Simulation summary

Task: estimate the EAM (force field) result for PtNiCu2 (space group C2/m) (at 4.5 GPa) (remark: without LO-TO splitting).
Answer: top zone-centre optical mode 299 1/cm

Q: What does PBE+D3(BJ) give for Sc$_{2}$Bi$_{2}$AsCl (space group P3m1)?
A: The ΔE$_{f}$ is -0.64 eV per atom.

Q: What does revPBE give for WHfS$_{2}$Te$_{2}$ (space group P$\bar{6}$m2)?
A: The electronic DOS in a window of about ±0.2 eV centered on the Fermi energy is 0.497 states/eV per atom.

Q: What does rSCAN give for Co$_{2}$NiAl (space group I4/mmm)?
A: The net magnetization is 0.91 μB per atom.

Q: What does LAK give for KCuCl$_{3}$ (space group Pm$\bar{3}$m)?
A: The electronic DOS in a window of about ±0.2 eV centered on the Fermi energy is 0.308 states/eV per atom.

Task: estimate the DFT-PBEsol result for a sheet of GeI2.
Answer: CBM depth below vacuum 3.74 eV

Q: What does DFT-PBEsol give for NaLiS (space group P6$_{3}$/mmc) (remark: without LO-TO splitting)?
A: The top zone-centre optical mode is 444 1/cm.

Task: estimate the PET-MAD-S 1.6 (machine-learned potential) result for Ga$_{4}$Sb$_{3}$As (space group P$\bar{4}$3m).
Answer: cell volume per atom 27.3 Å³/atom

Task: estimate the PBE+D3(BJ) result for ZrSeTe (space group P3m1).
Answer: stiffness matrix element C13 12.74 GPa, stiffness matrix element C33 51.37 GPa, stiffness matrix element C44 18.03 GPa and Poisson's ratio (Voigt–Reuss–Hill average) 0.205

Q: What does DFT-PBEsol give for HfZrO4 (space group P4/nbm) (on the lattice of HfTiO4)?
A: The theoretical minimum direct energy gap is 3.622 eV.

Q: What does DFT (LDA) give for YAlN$_{2}$ (space group P3m1)?
A: The effective mass of electrons is 0.25 m0.

Task: estimate the SevenNet-0+D3(BJ) (machine-learned potential) result for spinel ZnAl$_{2}$S$_{4}$.
Answer: wavenumber of the lowest-lying optical phonon at the Brillouin zone centre (negative if imaginary) 113.8 1/cm

Task: estimate the DFT-PBE result for Hf3NbN4 (space group R-3m) (-2% biaxial strain in the (0001) plane).
Answer: strain along the (0001) plane normal 1.894 %

Task: estimate the r²SCAN+D3(BJ) result for zincblende CdTe.
Answer: cell volume per atom 34.3 Å³/atom
Experiment gives CdTe (F-43m) a volume of 34.01 Å³/atom (diffraction).

Q: What does DFT-PBEsol give for MnNBr (space group Cmmm) (at 6 GPa)?
A: The electronic DOS in a window of about ±0.2 eV centered on the Fermi energy is 0.510 states/eV per atom, the spin polarization around the Fermi energy is 48.60 % and the largest on-site spin moment is 3.101 μ_B.

Q: What does GFN1-xTB (tight binding) give for WZ AlAs?
A: The cell volume per atom is 21.7 Å³/atom.
In the lab, AlAs (F-43m) shows a volume of 22.67 Å³/atom (diffraction).

Q: What does GW (G0W0 from LDA) give for zincblende SiGe (+0.5% biaxial strain in the (001) plane)?
A: The theoretical minimum direct energy gap is 2.137 eV.

Task: estimate the DFT-PBEsol result for Ga$_{2}$S$_{2}$Te (space group I4$_{1}$md) (+3.6% biaxial strain in the (001) plane).
Answer: total (electronic + ionic) dielectric constant 9.5

Q: What does PET-MAD-S 1.6 (machine-learned potential) give for InBSH$_{4}$ (space group F$\bar{4}$3m)?
A: The wavenumber of the lowest-lying optical phonon at the Brillouin zone centre (negative if imaginary) is 129.8 1/cm.

Q: What does DFT-HSE06 give for ScGa$_{3}$B$_{4}$O$_{12}$ (space group R32)?
A: The theoretical electronic band gap is 5.60 eV.

Q: What does DFT-HSE06 give for a sheet of W2S3Se (+2% uniaxial strain along a shortest lattice vector)?
A: The theoretical electronic band gap is 2.18 eV.

Q: What does MACE-MPA-0 (machine-learned potential) give for La$_{2}$BiAlO$_{6}$ (space group P$\bar{6}$m2) (remark: without LO-TO splitting)?
A: The top zone-centre optical mode is 859 1/cm.

Task: estimate the PET-OMat-S (machine-learned potential) result for PtPdTi$_{2}$Ge$_{4}$ (space group Pm).
Answer: cell volume per atom 17.0 Å³/atom

Q: What does DFT-PBE give for GaAlS$_{3}$ (space group Cc) (+1.5% biaxial strain in the (001) plane, other dimensions held)?
A: The reciprocal of the direction-averaged inverse hole effective mass is 1.518 m0.

Q: What does PBE+U give for RbMnMo2O8 (space group C2/m)?
A: The a-axis lattice constant is 9.967 Å, the lattice parameter b is 5.764 Å, the c lattice constant is 7.850 Å and the lattice angle β of the conventional cell is 92.20 deg.

Q: What does DFT-PBEsol give for Na$_{6}$CS (space group P$\bar{6}$m2) (on the lattice of Na6CSe)?
A: The electronic DOS in a window of about ±0.2 eV centered on the Fermi energy is 0.243 states/eV per atom.

Q: What does DFT-PBEsol give for CdMnTe$_{2}$ (space group P3m1) (at 1.5 GPa)?
A: The a-axis lattice constant is 4.467 Å, the c lattice constant is 7.234 Å, the calculated density is 5.613 g/cm^3, the mean nearest-neighbour distance is 2.697 Å and the minimum distance from Cd to any other atom is 2.779 Å.

Task: estimate the DFT-r2SCAN result for Mg$_{5}$Zn$_{2}$O$_{7}$ (space group C2/m) (+4.5% uniaxial strain along [010], other dimensions held) (remark: without LO-TO splitting).
Answer: top zone-centre optical mode 583 1/cm

Task: estimate the DFT-r2SCAN result for TiNb$_{3}$O$_{8}$ (space group Immm) (-3% biaxial strain in the (001) plane).
Answer: longest Ti–neighbour distance in the first coordination sphere 1.940 Å and strain along the (001) plane normal 1.204 %

Task: estimate the DFT-PBE result for CoAgAl (space group P3m1) (+0.8% biaxial strain in the (0001) plane).
Answer: theoretical electronic band gap 0.00 eV

Q: What does rigid-ion Morse (force field) give for a two-dimensional (2D) nanosheet of NiO (remark: without LO-TO splitting)?
A: The top zone-centre optical mode is 506 1/cm.

Q: What does DFT-PBE give for rutile FeF$_{2}$ (space group P4$_{2}$/mnm)?
A: The cell volume per atom is 12.5 Å³/atom.
Experimentally, FeF2 (P42/mnm) has a volume of 12.17 Å³/atom (diffraction).